Q: What does PET-OMat-S (machine-learned potential) give for cubic CoRuW6 [Pm-3, no. 200]?
A: The longitudinal sound velocity vl (polycrystalline) is 4.991 km s⁻¹, the transverse sound velocity vt of the polycrystalline aggregate is 2.610 km s⁻¹ and the ΘD (elastic) is 349.7 K.

Task: estimate the rVV10 result for monoclinic ScBi3S3Te3 [Pm, no. 6].
Answer: ΔEf -0.69 eV atom⁻¹

Task: estimate the r2SCAN result for trigonal B6P2AsSb3 [P3m1, no. 156] (-2.4% biaxial strain in the (10-10) plane).
Answer: calculated band gap 0.00 eV

Task: estimate the PBEsol result for Sc2RuNi [P4/mmm] (remark: without LO-TO splitting).
Answer: highest Γ-point phonon frequency 322 1/cm

Task: estimate the PBEsol result for L12 Al3Y.
Answer: c44 67.72 GPa, Poisson's ratio (Hill) 0.182, longitudinal sound velocity vl (polycrystalline) 6.714 km s⁻¹, transverse sound velocity vt of the polycrystalline aggregate 4.185 km s⁻¹ and ΘD (elastic) 516.6 K

Q: What does RPA@r2SCAN give for hexagonal LiCsS [P-6m2, no. 187]?
A: The ΔEf is -1.41 eV atom⁻¹.

Q: What does HSE12s give for cubic GaCu7 [Fm-3m, no. 225] (remark: without LO-TO splitting)?
A: The highest Γ-point phonon frequency is 227 1/cm.

Task: estimate the PBEsol result for monoclinic Al3PAsSb [Cm, no. 8].
Answer: K0 69 GPa

Task: estimate the rev-vdW-DF2 result for B2 AlRh [Pm-3m, no. 221] (-2% biaxial strain in the (110) plane) (remark: without LO-TO splitting).
Answer: highest Γ-point phonon frequency 316 1/cm

Q: What does r2SCAN give for monoclinic Ir3CoGe4 [Pm, no. 6]?
A: The mean separation ⟨d⟩ between cobalt and its 6 closest neighbors is 2.450 Å and the mean separation ⟨d⟩ between iridium and its 6 closest neighbors is 2.519 Å.

Q: What does HISS give for wurtzite CdO [P63mc, no. 186] (+4.5% biaxial strain in the (10-10) plane, other dimensions held)?
A: The calculated band gap is 1.79 eV.
In the lab, unstrained CdO (Fm-3m) shows an optical gap of 2.5 eV.

Task: estimate the vdW-DF3-opt1 result for Ba2Al2Se5 [P-3m1].
Answer: ΔEf -1.29 eV atom⁻¹

Q: What does GW (G₀W₀@HSE06) give for tetragonal Y2MgGeN4 [I-42m, no. 121]?
A: The calculated Eg^dir is 3.396 eV.

Q: What does RS-DDH give for trigonal CdKCsS2 [P3m1, no. 156]?
A: The calculated band gap is 1.94 eV.

Q: What does PET-OMAD-S (machine-learned potential) give for monoclinic AlInS2 [Cc, no. 9]?
A: The K0 is 34 GPa.

Task: estimate the PET-OMat-S (machine-learned potential) result for rhombohedral GaPd2La [R-3m, no. 166].
Answer: min. optical phonon freq. at Γ (imag. as negative) 82.95 1/cm

Q: What does PET-OMat-S (machine-learned potential) give for cubic AgNiSc2 [Fm-3m, no. 225]?
A: The min. optical phonon freq. at Γ (imag. as negative) is 61.76 1/cm.

Q: What does r2SCAN give for tetragonal AlFe2Si [P4/mmm, no. 123] (-3.6% biaxial strain in the (100) plane)?
A: The calculated band gap is 0.00 eV.

Q: What does r2SCAN give for tetragonal Al4CN2O [I-42m, no. 121]?
A: The min. optical phonon freq. at Γ (imag. as negative) is 316.0 1/cm, the average electronic part of the relative permittivity is 4.623, the static refractive index n(0) averaged over directions is 2.150 and the refractive index difference ne − no is -0.014.

Q: What does PBEsol give for scheelite-type WBaO4 [I41/a, no. 88] (+3.6% shear strain between [110] and [001]) (remark: without LO-TO splitting)?
A: The highest Γ-point phonon frequency is 920 1/cm.
Experiment gives unstrained WBaO4 (scheelite, I41/a) a highest zone-centre phonon of 926 cm⁻¹ (single crystal, 300 K, Raman scattering).

Task: estimate the PBEsol result for rhombohedral VLiO2 [R-3m, no. 166].
Answer: N(E) within ~0.2 eV of EF 0.528 states/eV per atom and mean magnitude of the group velocity on the Fermi surface 2.862 10⁵ m/s

Task: estimate the PET-MAD-S 1.6 (machine-learned potential) result for KAgPCl6 [C2].
Answer: K0 10 GPa

Task: estimate the HSE12 result for orthorhombic IrSiGe [Pmn21, no. 31].
Answer: min. optical phonon freq. at Γ (imag. as negative) 72.56 1/cm

Task: estimate the r2SCAN+D3(BJ) result for rhombohedral KNO3 [R3m, no. 160] (-0.5% biaxial strain in the (10-10) plane).
Answer: conduction-band effective mass 2.90 m0